Calculations on the (0001) Tl<sub>2</sub>Ba<sub>5</sub>F<sub>12</sub> surface (R-3m) with r2SCAN+rVV10 yield a VBM depth below vacuum of 6.04 eV. Calculations on the (100) TiSn<sub>2</sub>O<sub>6</sub> surface (P4<sub>2</sub>/mnm) with r2SCAN yield a surface formation energy of 1.24 J m-2. With r2SCAN+rVV10, we obtain for the (100) MgAl<sub>2</sub>Te<sub>4</sub> surface (I-4) (against: water) (remark: about 0.4 eV less on a face of like energy) an ionization potential (semilocal DFT) of 6.46 eV and an electron affinity χ from a semilocal functional of 3.88 eV. With r2SCAN, we obtain for the (010) surface of Sr4La2Bi2Zn3NiTa4O24 (P-1) (against: InP) an ionization potential (semilocal DFT) of 4.43 eV and an electron affinity χ from a semilocal functional of 1.36 eV. Calculations on KGaSe<sub>2</sub> (I4/mcm) with the study of doping limits (r2SCAN, against HSE06's band edges) yield an E<sub>pin</sub>(p-type) − E<sub>VBM</sub> of -0.48 eV and an n-type doping limit below the conduction band minimum of 1.07 eV. Calculations on Y<sub>3</sub>GaO<sub>6</sub> (Cmc2<sub>1</sub>) with HSE06 yield a computed min. direct gap of 5.57 eV and a computed E<sub>g</sub>^SOC of 5.45 eV. Experiment gives Y3GaO6 (Cmc21) a band gap of 5.49 eV (powder, UV-visible absorption). Calculations on ReAlGe (I4mm) with r2SCAN yield a density ρ of 11.13 g cm⁻³ and a cohesive energy (E<sub>coh</sub>) of 5.27 eV atom⁻¹. With r2SCAN, we obtain for Sc6WC6 (R-3) a shear modulus of 110 GPa and an elastic modulus (E) of 265 GPa. Calculations on Ti6Mo2N9 (Imm2) with r2SCAN (remark: the magnetic order is undecided) yield a magnetic moment of 0.00 μB/atom. With r2SCAN, we obtain for ScMnB2 (Pnma) a shear modulus of 140 GPa and an elastic modulus (E) of 321 GPa. With the study of a defect (r2SCAN+rVV10, against HSE06's band edges), we obtain for the H<sub>i</sub> defect in hafnium oxysulfide (P4/nmm) a ΔH<sub>f</sub> of the defect at E<sub>F</sub> = E<sub>VBM</sub> + E<sub>g</sub>/2 in its most favorable growth limit of 2.11 eV. Calculations on the (100) B2 nickel monosilicide surface (NSP calculation) with r2SCAN yield a vacuum work function of 4.98 eV. In the lab, NiSi (Pnma) shows a work function of 4.84 eV (approximate value). Calculations on MoRe<sub>2</sub>B (Cmcm) with PBEsol yield a magnetic moment of 0.00 μB/atom. Calculations on RaO (F-43m) with HSE06 yield a computed min. direct gap of 4.02 eV. With the study of a defect (r2SCAN+rVV10, along one configuration coordinate), we obtain for the N<sub>O</sub> defect in tantalum oxytribromide (P4<sub>2</sub>/mnm) an acceptor-related photoluminescence bandwidth (room temperature) of 0.53 eV and a Huang–Rhys parameter S of the defect center of 18.7. With r2SCAN, we obtain for the (010) Ca<sub>4</sub>Cu<sub>3</sub>Ga surface (Pmc2<sub>1</sub>) a surface formation energy of 0.78 J m-2.